PdNi (R$\bar{3}$m, #166), initialized in the R$\bar{3}$m phase
functional: LDA
net moment: 0.50 μB per atom

Pd$_{3}$Fe (Pm$\bar{3}$m, #221), lattice fixed to that of Ni$_{3}$Fe
functional: BLYP
net moment: 0.99 μB per atom
observed: unstrained Pd3Fe (Cu3Au type (L1_2), Pm-3m): saturation moment per atom 0.975 μB

chalcopyrite LiInS$_{2}$
functional: PBEsol
bulk modulus: 39 GPa

Li$_{2}$BiNbO$_{6}$ (R3, #146), (0001) biaxial strain, ε = -1.5%
functional: PBEsol
calculated band gap: 1.55 eV

W$_{2}$MoS$_{6}$, two-dimensional (2D) nanosheet
functional: GFN1-xTB (tight binding)
mean electron mass: 0.48 electron masses

SnO$_{2}$ (P3$_{1}$21, #152)
functional: PBEsol
remark: without LO-TO splitting
top optical phonon: 752 cm⁻¹
observed: SnO2 (rutile, P42/mnm): highest zone-centre phonon 776 cm⁻¹ (B2g Raman)

HfSnO$_{4}$ (P2/c, #13), (010) biaxial strain, ε = -2.4%
functional: PBE
longest distance from Hf to its first shell of neighbours: 2.107 Å
strain normal to the (010) plane: 2.865 %

CoNi (P6$_{3}$/mmc, #194)
functional: EAM (force field)
volume: 11.0 Å³ per atom

h-ScN
functional: LDA
volume: 12.8 Å³ per atom
observed: ScN (Fm-3m): volume 10.94 Å³/atom (diffraction)

Cd$_{6}$Se$_{5}$Te (R3, #146), uniaxial [0001] strain of +1%
functional: bond-order (force field)
volume: 28.6 Å³ per atom

Hf$_{2}$Ti$_{5}$N$_{7}$ (Immm, #71)
functional: GFN1-xTB (tight binding)
lowest optical phonon at the zone centre (negative if imaginary): 90.16 cm⁻¹

MgFe$_{3}$Se$_{4}$ (P$\bar{4}$m2, #115), ↑↓↑↓ spin stacking of (110) planes
functional: PW91
net moment: 0.00 μB per atom